Computed values

When Ag2CdSe2 (space group P21) is calculated with r²SCAN+rVV10, the mean atomic volume is 23.0 Å³ per atom. When PbTa2S2 (space group P-6m2) is calculated with r²SCAN+rVV10, the mean atomic volume is 21.1 Å³ per atom. When FeO (iron(II) oxide) (space group Ama2) is calculated with r²SCAN+U, the mean atomic volume is 10.1 Å³ per atom. When FeO (R-3m) is measured, the volume is 10.05 Å³/atom (10 K, diffraction). When KCuO (space group I41/amd) is calculated with r²SCAN, the mean atomic volume is 21.5 Å³ per atom. Experiment gives KCuO (I-4m2) a volume of 19.82 Å³/atom (diffraction). We ran r²SCAN+rVV10 on PtPo2I6 (space group P-1) and found that its mean atomic volume is 39.7 Å³ per atom. When ErSbTe (space group P4/nmm) is calculated with PBE, the mean atomic volume is 27.9 Å³ per atom. We ran r²SCAN on ReP2O7 (space group Pa-3) and found that its mean atomic volume is 13.8 Å³ per atom. We ran r²SCAN on KTiTaO5 (space group C2/m) and found that its mean atomic volume is 14.3 Å³ per atom. We ran r²SCAN+rVV10 on RbK2As7 (space group P-1) and found that its mean atomic volume is 32.6 Å³ per atom. When Cs2Zn3N2S (space group C2/c) is calculated with r²SCAN, the mean atomic volume is 23.8 Å³ per atom. When B8O9S3 (space group P1) is calculated with PBE, the mean atomic volume is 33.2 Å³ per atom. We ran r²SCAN on LiY2CuTe4 (space group R3m) and found that its mean atomic volume is 28.6 Å³ per atom. When Rb2CoO3 (space group C2/m) is calculated with r²SCAN, the mean atomic volume is 19.5 Å³ per atom. We ran r²SCAN+rVV10 on K2MoCl4 (space group P4/mmm) and found that its mean atomic volume is 28.1 Å³ per atom. When Tb3ScS6 (space group R3) is calculated with r²SCAN, the mean atomic volume is 24.4 Å³ per atom. When Y3Pt2Ge5 (space group Cmcm) is calculated with r²SCAN, the mean atomic volume is 20.3 Å³ per atom. When YMn2O5(OH) (space group Cm) is calculated with r²SCAN+rVV10, the mean atomic volume is 10.1 Å³ per atom. We ran r²SCAN on K2HgGeSe4 (space group I-42m) and found that its mean atomic volume is 28.0 Å³ per atom. We ran r²SCAN+rVV10 on CsCaThCl7 (space group Cmcm) and found that its mean atomic volume is 29.1 Å³ per atom. When PtCu (space group Pm-3m) is calculated with r²SCAN, the mean atomic volume is 13.4 Å³ per atom. We ran r²SCAN on FeRhO2(OH)2 (space group P21/c) and found that its mean atomic volume is 8.1 Å³ per atom. We ran r²SCAN on La10Ni2Sb5 (space group Amm2) (no spin) and found that its mean atomic volume is 31.9 Å³ per atom. When Na5AgO4 (space group Cmcm) is calculated with PBE, the mean atomic volume is 15.9 Å³ per atom. When Na2SrSn (space group F-43m) is calculated with r²SCAN, the mean atomic volume is 30.9 Å³ per atom. When cubic perovskite RbPdF3 is calculated with r²SCAN, the mean atomic volume is 15.9 Å³ per atom. When CdMnWI7 (space group C2/m) is calculated with r²SCAN+U+rVV10, the mean atomic volume is 36.6 Å³ per atom. We ran PBE on CaAlF5 (space group C2221) and found that its mean atomic volume is 13.0 Å³ per atom. Experiment gives CaAlF5 (C2/c) a volume of 13.09 Å³/atom (diffraction). We ran r²SCAN on CsCo5S4 (space group C2/m) and found that its mean atomic volume is 17.4 Å³ per atom. When VSCl (space group P-3m1) is calculated with r²SCAN+rVV10, the mean atomic volume is 20.0 Å³ per atom. We ran r²SCAN on quartz (silica) (space group P3121) and found that its mean atomic volume is 12.6 Å³ per atom. When SiO2 (P3121) is measured, the volume is 12.54 Å³/atom (diffraction). When CeFe2AsN (space group Cmcm) is calculated with r²SCAN, the mean atomic volume is 14.5 Å³ per atom. We ran r²SCAN on RbCu4As2 (space group R-3m) (no spin) and found that its mean atomic volume is 18.6 Å³ per atom.